Q: What does DFT-HSE06 give for O2 Zr1 in P4₂/nmc, tetragonal (10 GPa)?
A: The computed smallest direct gap is 5.876 eV.
Experiment gives O2 Zr1 (tetragonal, P42/nmc) a smallest direct gap of 5.87 eV (film, nanostructure, 5 nm layers in Al2O3 nanolaminate, Al2O3 absorption subtracted, optical transmission and reflection).

Task: estimate the DFT-PBEsol result for In3 O6 Sc1 in R3, rhombohedral.
Answer: computed smallest direct gap 2.256 eV

Task: estimate the DFT-HSE06 result for Ga2Al3Sb5 in Imm2.
Answer: computed smallest direct gap 1.504 eV

Q: What does RS-DDH give for Ca1 Cu2 S4 Si1 in I4̄2m, tetragonal (uniaxially strained by +1.6% along [100])?
A: The computed smallest direct gap is 3.401 eV.

Q: What does HISS give for Mg5 S2 Se2 Te1 in R3m, rhombohedral?
A: The computed smallest direct gap is 2.654 eV and the hole conductivity effective mass (directional harmonic mean) is 0.477 m_0.

Q: What does r²SCAN0 give for Cd1 Pb3 S1 Te3 in R3m, rhombohedral?
A: The computed smallest direct gap is 1.912 eV.

Q: What does DFT-HSE06 give for Cu2 S3 Si1 in Cmc2₁, orthorhombic (uniaxially strained by +1% along [100])?
A: The computed smallest direct gap is 2.765 eV, the energy relative to the unstrained structure is 0.531 meV per atom and the uniaxial stress (+ tensile, − compressive) is 0.942 GPa.
In the lab, unstrained Cu2 S3 Si1 (Cc) shows a band gap of 2.56 eV (powder).

Q: What does evGW@r²SCAN give for stannite Cu₂CdSiTe₄ (+2% (110) biaxial strain)?
A: The computed smallest direct gap is 0.811 eV.

Task: estimate the DFT-HSE06 result for Mg2 P1 Sb3 Si2 in C2, monoclinic.
Answer: computed smallest direct gap 1.390 eV

Q: What does QSGW give for F6 Sb1 Tl1 in R3̄m, rhombohedral?
A: The computed smallest direct gap is 9.235 eV.

Task: estimate the DFT-PBEsol result for Al1 Rb1 S4 Zn2 in I4̄2m, tetragonal.
Answer: computed smallest direct gap 1.354 eV

Task: estimate the WC result for zinc-blende AlP (+1% (110) biaxial strain).
Answer: computed smallest direct gap 2.889 eV
In the lab, unstrained AlP (cubic, F-43m) shows a smallest direct gap of 3.6 eV (4.2 K, at Γ point).

Q: What does HSEsol give for HfZrO4 in Pmmn (+1.5% shear strain between [010] and [100])?
A: The computed smallest direct gap is 5.792 eV.

Q: What does DFT (LDA) give for Al3 As1 P2 in Imm2, orthorhombic?
A: The computed smallest direct gap is 1.498 eV.

Task: estimate the DFT-HSE06 result for Be3 Hg2 Se6 Zn1 in P3m1, trigonal.
Answer: computed smallest direct gap 0.900 eV and hole conductivity effective mass (directional harmonic mean) 0.385 m_0

Task: estimate the DFT-HSE06 result for Ge2 Hf1 O8 Ti1 in I4̄, tetragonal.
Answer: computed smallest direct gap 4.362 eV

Task: estimate the M11 result for Pb3SnO6 in R-3.
Answer: computed smallest direct gap 7.251 eV

Task: estimate the B1WC result for Ba2GaBiO6 in Fm-3m.
Answer: computed smallest direct gap 0.546 eV

Task: estimate the DD-RSH-CAM result for Cs3SO4F in P-43m.
Answer: computed smallest direct gap 9.244 eV

Task: estimate the TASK result for 1T-SnSe₂ in P3̄m1, trigonal (+3.38% shear deformation between [112̄0] and [0001]).
Answer: computed smallest direct gap 1.926 eV
In the lab, unstrained SnSe2 (CdI2 type (C6), P-3m1) shows a smallest direct gap of 1.62 eV (direct transition, optical absorption).

Q: What does SCAN give for Br4 I2 K2 Te1 in I4/m, tetragonal (lattice fixed to that of Rb₂TeBr₄I₂)?
A: The computed smallest direct gap is 2.338 eV.

Task: estimate the DFT-HSE06 result for MgGaTlSe2Te2 in C2.
Answer: computed smallest direct gap 1.298 eV

Task: estimate the B3LYP result for Al5 As2 P2 Sb1 in I4̄m2, tetragonal (lattice fixed to that of Ga₅P₂As₂Sb).
Answer: computed smallest direct gap 2.277 eV

Task: estimate the HISS result for Au1 La1 S1 Sr1 Te2 in Cmcm, orthorhombic (+0.8% (001) biaxial strain).
Answer: computed smallest direct gap 1.706 eV

Q: What does DFT-r2SCAN give for As1 Ca2 Cs1 Rb1 Sb1 in P4mm, tetragonal?
A: The computed smallest direct gap is 2.074 eV.

Q: What does AM05 give for Cs4 Ge1 S6 Si1 in Cm, monoclinic (4 GPa)?
A: The computed smallest direct gap is 2.711 eV.

Task: estimate the BEEF-vdW result for Ag1 Cs1 K1 Sb1 in P2₁/m, monoclinic (-3.6% (001) biaxial strain).
Answer: computed smallest direct gap 1.178 eV

Task: estimate the DSH result for Ba3 Ca1 O9 Ta2 in P3̄m1, trigonal (+3% shear deformation between [11̄00] and [112̄0]).
Answer: computed smallest direct gap 6.287 eV

Q: What does DFT-HSE06 give for K4 S1 Se3 in P3m1, trigonal?
A: The computed smallest direct gap is 2.076 eV.

Q: What does DFT-HSE06 give for Al2 As1 In2 P1 Sb2 in Fmm2, orthorhombic (uniaxially strained by -1% along [100])?
A: The computed smallest direct gap is 0.806 eV, the energy relative to the unstrained structure is 0.782 meV per atom and the uniaxial stress (+ tensile, − compressive) is -0.899 GPa.

Task: estimate the M08-SO result for Cl2 O2 W1 in Pmc2₁, orthorhombic (-2% (100) biaxial strain).
Answer: computed smallest direct gap 5.585 eV
When unstrained Cl2 O2 W1 (Cc) is measured, the band gap is 2.8 eV (UV-vis diffuse reflectance).

Q: What does DFT-r2SCAN give for F6 Na1 Pt1 Rb1 in P312, trigonal?
A: The computed smallest direct gap is 3.410 eV.